{"formula": "Sn₂Cu₄Ba₂SeS₅Te₂", "sg": "P1", "xc": "PET-OMat-S+D3(BJ) (machine-learned potential)", "shear modulus (Hill average) [GPa]": 16.99, "Young's modulus (Hill average) [GPa]": 44.35, "Poisson's ratio (Hill average)": 0.305, "longitudinal speed of sound in a polycrystal [km/s]": 3.412, "transverse speed of sound in a polycrystal [km/s]": 1.807, "elastic Debye temperature [K]": 205.3}
{"formula": "Cu₃TeS₃F", "sg": "R3m", "xc": "r2SCAN", "hole mass (harmonic mean over directions) [m_e]": 0.707, "shear modulus (Hill average) [GPa]": 20.19, "Young's modulus (Hill average) [GPa]": 55.10, "elastic constant C11 [GPa]": 109.5, "elastic constant C12 [GPa]": 49.54}
{"formula": "AsTe", "sg": "Fm-3m", "case": "-0.5% uniaxial strain along [001]", "xc": "LDA", "computed band gap [eV]": 0.0}
{"formula": "Ga5AlP2As4", "sg": "Pmm2", "case": "+3.6% shear strain between [010] and [001]", "xc": "LDA+SOC", "computed band gap [eV]": 0.7}
{"formula": "SnHfTeS₃", "case": "free-standing 2D crystal", "xc": "r2SCAN", "remark": "doubtful", "work function [eV]": 5.7}
{"formula": "NiCo₃", "sg": "I4/mmm", "case": "-1% uniaxial strain along [110]", "xc": "r2SCAN", "net moment [μB per atom]": 1.5}
{"formula": "HfCdSi₂O₇", "sg": "C2", "xc": "r2SCAN", "onset of strong absorption (10 per μm) [eV]": 5.720, "reflectance at 589 nm [%]": 8.354, "refractive index at 589 nm": 1.813, "extinction coefficient at 589 nm": 0.000, "extinction coefficient at 193 nm": 0.406}
{"formula": "AlIn₂P₃", "sg": "I4/mmm", "xc": "LDA", "density of states within about 0.2 eV of the Fermi level [states/eV per atom]": 0.450}
{"formula": "Ge₂ZrSnO₆", "sg": "Pm", "xc": "LAK", "remark": "doubtful: it includes the strain energy of another functional's geometry", "energy of formation [eV per atom]": -2.1}
{"formula": "TaSn₂LaO₆", "sg": "Fm3̄m", "xc": "SCAN+rVV10", "onset of strong absorption (10 per μm) [eV]": 2.792, "reflectance at 589 nm [%]": 25.34, "refractive index at 589 nm": 3.013, "refractive index at 193 nm": 1.506, "extinction coefficient at 193 nm": 1.601}
{"formula": "Mg2BeZn2Te5", "sg": "I-4m2", "xc": "HSE06", "volume [Å³ per atom]": 29}
{"formula": "Ga₅Te₆", "sg": "C2/m", "xc": "WC", "density of states within about 0.4 eV of the Fermi level [states/eV per atom]": 0.327}
{"formula": "Zn₄KAs₃", "sg": "P4/mmm", "xc": "GW (G₀W₀@HSE06)", "computed smallest direct gap [eV]": 1.025}
{"formula": "Ag₇Pt", "sg": "Fm3̄m", "xc": "PBEsol", "density of states within about 0.2 eV of the Fermi level [states/eV per atom]": 0.233}
{"formula": "TiIrCo4", "sg": "F-43m", "case": "-1.2% uniaxial strain along [001]", "xc": "PBEsol", "density of states within about 0.2 eV of the Fermi level [states/eV per atom]": 1.238, "spin polarisation near the Fermi level [%]": -59.03, "largest spin moment on one atom [μB]": 1.454, "energy relative to the unstrained cell [meV/atom]": 1.428, "uniaxial stress, positive in tension [GPa]": -3.122}
{"formula": "Ni₂PdTiGe₂", "sg": "P4mm", "xc": "r2SCAN", "lattice constant a [Å]": 3.662, "lattice constant c [Å]": 6.211, "density [g/cm³]": 8.314, "mean distance to the nearest neighbour [Å]": 2.430}
{"formula": "Sc3RhPd2Ga3", "sg": "P-62m", "xc": "PET-OMAD-S (machine-learned potential)", "lowest optical phonon at the zone centre (negative if imaginary) [cm⁻¹]": 98.93}
{"formula": "ordered Sr₀.₂₅Ca₀.₇₅Po", "sg": "Pm3̄m", "xc": "HSE06", "computed smallest direct gap [eV]": 2.165, "median energy of the optical transitions [eV]": 5.169}
{"formula": "SrCa3SiGe", "sg": "P1", "xc": "HSE06", "remark": "doubtful: it includes the strain energy of another functional's geometry", "energy relative to the Pm order [meV/atom]": -0.220}
{"formula": "CrN", "sg": "P63/mmc", "case": "-3% uniaxial strain along [1-100], other dimensions held", "xc": "r2SCAN", "density of states within about 0.2 eV of the Fermi level [states/eV per atom]": 0.643, "energy relative to the unstrained cell [meV/atom]": 16.15, "uniaxial stress, positive in tension [GPa]": -21.57}
{"formula": "orthorhombic Ni₃Ta", "xc": "r2SCAN", "longest distance from Ni to its first shell of neighbours [Å]": 2.680}
{"formula": "NbTe₄", "sg": "P4/mcc", "case": "+0.75% biaxial strain in the (100) plane", "xc": "PBEsol", "volume [Å³ per atom]": 29, "expt.": "unstrained NbTe4 (P4/mcc): volume = 28.88 Å³/atom (diffraction)"}
{"formula": "NbHfF₆", "sg": "Fm3̄m", "xc": "r2SCAN", "density [g/cm³]": 4.508, "lattice constant a [Å]": 8.281}
{"formula": "PtZrHfS₆", "sg": "Cm", "case": "on the lattice of HfZrPtSe6", "xc": "rVV10", "shear modulus (Hill average) [GPa]": 12.06, "Young's modulus (Hill average) [GPa]": 28.09, "Poisson's ratio (Hill average)": 0.164}